DFT results

DFT-PBE run on θ-Al2O3, -0.5% uniaxial strain along [010] finished: volume = 9.6 Å³ per atom; vs experiment: unstrained Al2O3 (C2/m): volume 9.37 Å³/atom (diffraction)
WC run on CsPbBr2Cl (P4/mmm), -1.6% biaxial strain in the (100) plane finished: volume = 38.3 Å³ per atom
DFT-PBEsol run on CuPt-ordered In2PAs finished: volume = 26.8 Å³ per atom
PET-OMat-S (machine-learned potential) run on BaCaVO4 (I4mm) finished: volume = 14.5 Å³ per atom
MACE-MPA-0 (machine-learned potential) run on NaLiAl2O4 (Pc), +2% biaxial strain in the (100) plane finished: volume = 12.2 Å³ per atom
GFN1-xTB (tight binding) run on GaAl5As6 (Cm), -2% uniaxial strain along [100] finished: volume = 21.9 Å³ per atom
DFT-PBEsol run on LaCuOTe (P4/nmm) finished: volume = 19.6 Å³ per atom
PET-OMat-S+D3(BJ) (machine-learned potential) run on Cu2PbSiSe4 (I-4) finished: volume = 24.2 Å³ per atom
DFT (LDA) run on TiSnS4 (Imma), +1% uniaxial strain along [001] finished: volume = 20.4 Å³ per atom
PBE+D3(BJ) run on WSeTe (P-6m2) finished: volume = 22.0 Å³ per atom
DFT-PBEsol run on MgZnO2 (R-3m), +1.5% biaxial strain in the (0001) plane finished: volume = 9.9 Å³ per atom
DFT-PBEsol run on Ruddlesden-Popper Sr2SnO4 (I4/mmm), -1.2% biaxial strain in the (100) plane finished: volume = 14.6 Å³ per atom
DFT-r2SCAN run on In2Al2As3Sb (Pm) finished: volume = 27.1 Å³ per atom
RPBE run on Cs2PbSnCl6 (P4/m) finished: volume = 37.2 Å³ per atom
PET-OMat-S (machine-learned potential) run on Hf6CoNi3Si6 (Cm), -0.75% biaxial strain in the (001) plane finished: volume = 15.1 Å³ per atom
DFT-PBE run on SnGe2Si7 (R3m), +2.25% biaxial strain in the (0001) plane finished: volume = 23.2 Å³ per atom